First-principles data

Sn2S3 (space group C2/m) by rev-vdW-DF2 => density of states within about 0.2 eV of the Fermi level 0.319 states/eV per atom
Co₄Cu₂Ni₅Pt (space group I4/mmm, tetragonal) by EAM (force field) => transverse speed of sound in a polycrystal 2.566 km/s, elastic Debye temperature 380.8 K
Cs2KMoBr4F2 (space group I4/mmm) by PBEsol+DMFT => largest lasting moment of a d shell in the paramagnet 2.873 μB, largest instantaneous moment of a d shell 3.030 μB
chalcopyrite As₂MgSi (space group I4̄2d, tetragonal) by r2SCAN => static permittivity 11
D022 MoNi₃ (space group I4/mmm, tetragonal) by r2SCAN => volume 12 Å³/atom; vs measured: MoNi3 (Pmmn): volume 11.90 Å³/atom (diffraction)
Mg4Te5O3 (space group R3) by LDA => volume 19 Å³/atom
ordered Mg₀.₅Hg₀.₅Te (space group Pmn2₁, orthorhombic) by HSE06 => energy of formation -0.6 eV/atom
HfNScSn (space group P3̄m1, trigonal) by r2SCAN => density of states within about 0.2 eV of the Fermi level 0.315 states/eV per atom